Ca2SF2 in P-3m1, #164 (applied [0001]–[1-100] shear of +3%) was studied in HSE06 (remark: without LO-TO splitting), where its top optical phonon equals 332 cm⁻¹.
Within PBEsol, Sr2Cu2CdO2Se2 in I4/mmm is found to have a volume of 17.6 Å³ per atom.
Within HSE06, rocksalt lead selenide in Fm-3m, #225 (+1.2% (110) biaxial strain) is found to have a volume of 29.8 Å³ per atom. As measured, unstrained PbSe (Fm-3m) has a volume of 28.67 Å³/atom (298 K, diffraction).
Pt3Sn2Pb in R32, #155 was studied in HSE06, where its density of states within about 0.4 eV of the Fermi level equals 0.330 states/eV per atom, its highest zone-centre vibration of the computed cell equals 186.8 cm⁻¹ and its energy of mixing from PtSn and PtPb in the P63/mmc structure equals 4.779 meV/atom.
CaLaRhPt in Amm2, #38 was studied in PBEsol+DMFT, where its largest lasting moment of a d shell in the paramagnet equals 0.041 μB, its largest instantaneous moment of a d shell equals 1.109 μB and its mass enhancement of the quasiparticles equals 1.044.
Mg4Si3GeN8 in P1, #1 was studied in PBEsol+D3(BJ), where its theoretical smallest direct gap equals 4.070 eV.
MgTaCo2 in P4/mmm, #123 ((001) in-plane biaxial strain of +1.6%, no out-of-plane cell relaxation) was studied in PBEsol, where its lowest optical phonon at the zone centre (negative if imaginary) equals 138.5 cm⁻¹.
Within PBEsol, delafossite CuCoO2 in R-3m, #166 is found to have a shear modulus (Hill average) of 70.74 GPa, a Young's modulus (Hill average) of 190.4 GPa, an elastic constant C11 of 290.9 GPa, an elastic constant C12 of 105.6 GPa and an elastic constant C13 of 157.5 GPa.
Within HSE06+D3(BJ), HfSnSe2Te2 in P-3m1 is found to have a lowest optical phonon at the zone centre (negative if imaginary) of 29.69 cm⁻¹.
Rb2NaTeH in P4/mmm, #123 was studied in r2SCAN, where its volume equals 31.5 Å³ per atom.
Within PBEsol, NbFe4Pd in F-43m, #216 is found to have a lowest optical phonon at the zone centre (negative if imaginary) of 159.5 cm⁻¹.
Within OFR2, Mn2N in P63/mmc (+3.6% biaxial strain in the (0001) plane, other dimensions held) is found to have a density of states within about 0.2 eV of the Fermi level of 0.889 states/eV per atom, an energy relative to the unstrained cell of 47.37 meV/atom and a mean in-plane stress, positive in tension of 23.20 GPa.